Compound & Space group & Method & Result & experiment \\
\hline
Li1 P1 Sr1 & P-6m2 & PBE0 & theoretical min. direct gap 2.421 eV & - \\
Ga1 In3 S2 Se2 & R3m & DFT (LDA) & min. optical phonon freq. at Γ (imag. as negative) 26.24 cm⁻¹ & - \\
Co3 Mn1 & R-3m & hybrid DFT (HSE06) & magnetic moment per atom 2.50 μ_B/atom & Co0.75Mn0.25 (alloy, Fm-3m): saturation moment per atom = 0.5 μB (magnetisation) \\
Nb2 Ru1 & P-3m1 & MACE-MPA-0 (machine-learned potential) & E_form -0.22 eV per atom & - \\